DFT results

crystal	space group	system	theory	remark	result	expt.
ZnIn2SiO6	R-3	-	PBE	-	unit-cell parameter a 5.335 Å; cell length c 13.17 Å; ρ 6.430 g/cm^3; average nearest-neighbor distance 1.912 Å; minimum first-shell distance around In 2.107 Å; maximum distance from In to its first-shell neighbors 2.107 Å	-
CuFe₂Co₂Ni₇	P4̄m2	-	MACE-MPA-0 (machine-learned potential)	-	enthalpy of formation 0.0 eV/atom	-
ordered Hf₀.₂₅Zr₀.₂₅Ti₀.₅O₂	C2/m	-	vdW-DF2	doubtful	hole eff. mass (directional harmonic avg.) 0.938 mₑ	-
cubic perovskite RbPbI₃	-	-	r2SCAN	-	hole eff. mass (directional harmonic avg.) 0.152 mₑ	-
ScGe₂SbTe₅	P3m1	biaxial ε_∥ = -2.4%, (0001) plane	rVV10	-	volume per atom 30 A^3/atom	-
Na₂Si₂O₅	Ccc2	biaxial ε_∥ = +1%, (001) plane	PBE	-	energy difference ΔE with respect to the unstrained lattice 1.039 meV per atom; mean biaxial stress (tension positive) 1.369 GPa	-
W3MoSe4Te4	Pm	+3.6% shear strain between [001] and [010]	LAK	doubtful: so small a gap may close between the k-points	theoretical band gap 0.0 eV	-
W₂MoSi₆	C222	+2.4% biaxial strain in (100), no Poisson relaxation	PBEsol	without LO-TO splitting	highest Γ-point phonon frequency 390 1/cm	-
ordered Ba₀.₅Sr₀.₅HfO₃	Fm3̄m	-	PBEsol	-	bulk elastic modulus 176 GPa	-
ordered Hf₀.₂₅Ti₀.₇₅Si₀.₇₅Ge₀.₂₅	Pm	-	PET-OMAD-S (machine-learned potential)	-	bulk elastic modulus 141 GPa	-
MnPdTe2	P-3m1	-1.5% uniaxial strain along [0001], other dimensions held	PBE	-	N(E) within ~0.2 eV of E_F 0.535 states/eV per atom; near-E_F spin polarization 10.40 %; max. atomic spin moment m_s 3.376 Bohr magnetons	-
ordered Sn₀.₅Ge₀.₅Se	P4/mmm	-	LDA	-	bulk elastic modulus 65 GPa	-
MoC	Cmcm	constrained to the MoB lattice	r2SCAN	-	theoretical band gap 0.0 eV	unstrained MoC (NaCl type, Fm-3m): band gap 0 eV (a metal, no gap)
Sr₂TiSnO₆	C2/m	-	SevenNet-l3i5 (machine-learned potential)	-	enthalpy of formation -2.7 eV/atom	-
MgHgHF₃	Cmcm	-	SevenNet-0 (machine-learned potential)	-	enthalpy of formation -1.8 eV/atom	-
WSSe	P3̄m1	applied [11̄00]–[112̄0] shear of +4.5%	PBE+D3(BJ)	-	theoretical smallest direct gap 1.702 eV	WSSe (alloy, P63/mmc): optical gap 1.77 eV (1 layer, micro-photoluminescence peak)